At the DFT-PBE level, the (010) surface of HfTiGe2 in Amm2 (7.7 Å film) shows a calculated band gap of 0.0 eV.
According to revPBE+SOC, the (11-20) surface of nickeline (NiAs) in P63/mmc (7.3 Å film) has a work function of 4.8 eV.
According to DFT (LDA), the (11-20) WC-type MoP surface (film thickness 8.1 Å) (remark: doubtful: it includes the strain energy of another functional's geometry) has a surface energy of 2.8 J/m².
According to rigid-ion Morse (force field), MgZnAl4O8 (magnesium zinc aluminum oxide) in F-43m, no. 216 has a shear modulus (Hill average) of 83.64 GPa, a Young's modulus (Hill average) of 222.6 GPa, a highest zone-centre vibration of the computed cell of 951.4 cm⁻¹, an energy of mixing from ZnAl2O4 and MgAl2O4 in the Fd-3m structure of 0.031 meV/atom, a Poisson's ratio (Hill average) of 0.331 and a longitudinal speed of sound in a polycrystal of 8.946 km/s.
At the DFT-PBEsol level, the (110) intermetallic MnCoPdNi surface in Pmm2, no. 25 (film thickness 4.2 Å) shows a mean distance to the nearest neighbour of 2.409 Å, a distance between the film's outermost nuclei of 2.229 Å and a shortest distance between two atoms of 2.323 Å.
At the DFT (LDA) level, a 2D form of γ-InSe (3-layer-thick film) shows an ionization energy of 5.7 eV.
According to MACE-MPA-0+D3(BJ) (machine-learned potential), Sc2O3 (scandium oxide) in R-3c, no. 167 has a volume of 12 Å³ per atom. When Sc2O3 (Ia-3) is measured, the volume is 11.80 Å³/atom (diffraction).
At the DFT-PBEsol level, FeNi2O4 (iron nickel oxide) in Fd-3m, no. 227 (remark: doubtful) shows a density of states within about 0.4 eV of the Fermi level of 0.770 states/eV per atom.
According to DFT-r2SCAN, a sheet of WS2 has a highest zone-centre vibration of the computed cell of 437.1 cm⁻¹.
At the PET-MAD-S 1.6 (machine-learned potential) level, a neutral C vacancy in rock-salt NbC in Fm-3m (32-atom cell, Nb-rich) shows a formation energy of -1.0 eV.
At the DFT-r2SCAN level, a neutral Si-site vacancy (V_{Si}) (site 4 of 7) in ordered Sn0.125Si0.875C in Pm, no. 6 (32 atoms per supercell, pure elements as reference) shows a formation energy of 7.1 eV.
According to DFT-PBE, TaNb2C3 (tantalum niobium carbide) in P-3m1, no. 164 has a lattice constant a of 3.168 Å and a lattice constant c of 7.752 Å.
According to DFT-r2SCAN, RuPdGe2 (ruthenium palladium germanide) in P2_1, no. 4 (remark: doubtful: it includes the strain energy of another functional's geometry) has a formation energy of -0.3 eV per atom.
According to PBE+D3(BJ), a neutral S-site vacancy (v_{S}) (next to 3 V) in VNbS4 (vanadium niobium sulfide) in P-6m2, no. 187 (24 atoms per supercell, pure elements as reference) has a formation energy of 1.9 eV.
According to MACE-MPA-0 (machine-learned potential), Cu2SeSO8 in Amm2, no. 38 (remark: doubtful: the cell and its end members may not have kept one structure) has an energy of mixing from CuSeO4 and CuSO4 in the Cmcm structure of 5.091 meV/atom.
According to LDA+SOC, the (010) intermetallic Ru2Pt surface in Immm, no. 71 (film thickness 5.7 Å) (remark: doubtful: it includes the strain energy of another functional's geometry) has a surface energy of 3.4 J/m².
At the vdW-DF2 level, a neutral Nb-site vacancy (V_{Nb}) in intermetallic NbW2 in I4/mmm, no. 139 (simulation box of 27 atoms) shows a density of states within about 0.4 eV of the Fermi level of 0.655 states/eV per atom.
According to DFT-HSE06, Hf substituting for Sn in a sheet of TiSn2S6 (1 in 6) (remark: doubtful: the step to a band edge, which was taken from another method's bands, may not hold here) has an ionization energy of 7.1 eV.
According to DFT (LDA), the (10-10) ordered KCl0.5Br0.5 surface in R-3m, no. 166 (film thickness 6.4 Å) has an electron affinity of 1.8 eV.
At the r2SCAN+D3(BJ) level, a neutral Sn interstitial in HfZrSn4S8Se4 in P1 (36-atom cell) shows a largest shift of a host atom of 0.344 Å.
According to HSE06@PBE, the (110) surface of Rb3BrI2 in P4/mmm (9.1 Å film) has a calculated band gap of 4.2 eV.
At the DFT-PBE level, intermetallic TiTa2NbAl12 in Pmmm, no. 47 (remark: doubtful: the average over energy may be far from the value at the Fermi level itself, and can even change the other way) shows a density of states within about 0.4 eV of the Fermi level of 0.248 states/eV per atom.
According to DFT-PBEsol, the (0001) surface of Co3Ga in P63/mmc (8.1 Å film) has a work function of 4.9 eV.
According to revPBE, HfTiNbN3 (hafnium titanium niobium nitride) in C2, no. 5 has a density of states within about 0.4 eV of the Fermi level of 0.373 states/eV per atom.